Simulation summary

| formula | space group | system | functional | remark | result | experiment |
|---|---|---|---|---|---|---|
| Pb2GeSiP4 | I-4, tetragonal | - | PET-OMat-S (machine-learned potential) | without LO-TO splitting | ω_max(Γ) 459 cm^-1 | - |
| C30H36Br2N2O4 | P-1, triclinic | at p = 0.5 GPa | vdW-DF2 | - | calculated minimum direct band gap 1.799 eV | - |
| TiAl2 | I41/amd | +3% biaxial strain in the (001) plane | PET-OMAD-S (machine-learned potential) | - | E(ε) − E(0) 17.12 meV atom⁻¹; ⟨σ∥⟩ (tension positive) 5.523 GPa | - |
| CdTe | P4_2/mnm, tetragonal | +3.38% [001]/[110] shear strain | GGA-PBEsol | - | directionally averaged hole effective mass (harmonic mean) 0.194 mₑ; E(ε) − E(0) 1.251 meV atom⁻¹; shear stress τ 0.356 GPa | unstrained CdTe (F-43m): hole mass 0.63 m_e |
| Rh3GaC | Pm-3m, cubic | - | r2SCAN+rVV10 | - | formation enthalpy -0.14 eV atom⁻¹ | - |
| Fe7Ni | Fm-3m | - | SevenNet-l3i5 (machine-learned potential) | not the ground state | longitudinal wave velocity of the polycrystalline aggregate 5.052 km s⁻¹; vt (polycrystal) 2.184 km s⁻¹; Debye temperature ΘD from the average sound velocity 324.4 K | - |
| Zr3Pt2NiGe3 | P3m1, trigonal | (11-20)-plane biaxial strain: -0.5% | PET-OMAD-S (machine-learned potential) | - | E(ε) − E(0) 0.711 meV atom⁻¹; ⟨σ∥⟩ (tension positive) -1.241 GPa | - |
| Nb2W3S2Se8 | P3m1 | - | r2SCAN+rVV10 | - | calculated energy gap 0.00 eV | - |
| wurtzite-stannite Cu2ZnGeS4 | Pmn2_1, orthorhombic | +0.8% [010] uniaxial strain | HSEsol | - | calculated energy gap 1.74 eV | unstrained Cu2ZnGeS4 (orthorhombic, Pmn21): band gap 2.04 eV |
| Ce2IrGe | P2_1/m, monoclinic | - | GGA-PBEsol | - | magnetic moment per atom 0.12 μB per atom | - |
| MgZn2O3 | I-4m2, tetragonal | - | GGA-PBEsol | - | calculated energy gap 1.37 eV | MgZn2O3 (alloy, P63mc): band gap 3.99 eV (film, optical transmission) |
| LuNi2Ge2 | I4/mmm, tetragonal | lattice fixed to that of UNi2Ge2 | r2SCAN+SOC | - | calculated energy gap 0.00 eV | - |
| 3R-MoSe2 | R3m | +1% uniaxial strain along [0001] | r2SCAN+D3(BJ) | - | directionally averaged hole effective mass (harmonic mean) 0.929 mₑ; E(ε) − E(0) 0.175 meV atom⁻¹; applied uniaxial stress (σ > 0 for tension) 0.431 GPa | MoSe2 (phase not stated): hole mass 0.67 m_e (monolayer, spin-resolved, lighter of two spin-split valence bands) |
| CdSbP | R3m, rhombohedral | - | GGA-PBEsol | - | wavenumber of the lowest-lying optical phonon at the Brillouin zone centre (negative if imaginary) 69.04 cm^-1 | - |
| epsilon-Co | P4_132, cubic | under biaxial strain of -3.6% in the (001) plane, other dimensions fixed | HSE | - | calculated energy gap 0.00 eV | unstrained Co (phase not stated): band gap 0 eV (a metal, no gap) |
| UCoAl4 | P-62m, hexagonal | - | r²SCAN | doubtful | volume per atom 16.5 Å^3/atom | volume 16.61 Å³/atom (293 K, diffraction) |